Q: What does MACE-MPA-0+D3(BJ) (machine-learned potential) give for C9H9ClO3 in P2_1 (under an applied pressure of 2 GPa) (remark: doubtful: it relaxed to a cell whose proportions differ from the given one's by over 8%)?
A: The atomic volume is 9.5 Å³/atom.
As measured, C9H9ClO3 (P21) at ambient pressure has a volume of 10.29 Å³/atom (122 K, diffraction).

Task: estimate the HISS result for Ni3InSnS2 in R-3m.
Answer: atomic volume 15.9 Å³/atom

Q: What does HLE17 give for Ba2MnO3 in P-3m1 (at 4 GPa)?
A: The net magnetic moment μ is 0.83 μB/atom.

Task: estimate the r²SCAN result for CeRhIn in P-62m (-0.75% equibiaxial strain in (0001)).
Answer: strain along the (0001) plane normal 1.041 %

Q: What does r²SCAN+rVV10 give for LiFeI4 in P2/m (spins alternating (001) planes)?
A: The atomic volume is 32.0 Å³/atom.

Q: What does PBEsol give for Co2NiGa in P4/mmm (+−+− spin arrangement)?
A: The electronic density of states near the Fermi level (within about 0.4 eV) is 1.513 states/eV per atom and the largest atomic spin magnetic moment is 0.995 Bohr magnetons.

Q: What does PET-MAD-S 1.6+D3(BJ) (machine-learned potential) give for HfZrTi2S4Se4 in C2/m?
A: The atomic volume is 22.1 Å³/atom.

Q: What does PBEsol give for Mo4Ru6CoNi in Cm (-0.75% [001] uniaxial strain)?
A: The electronic density of states near the Fermi level (within about 0.4 eV) is 1.025 states/eV per atom, the ΔE vs. the undeformed cell is 0.803 meV/atom and the axial stress under uniaxial loading (tensile positive) is -2.434 GPa.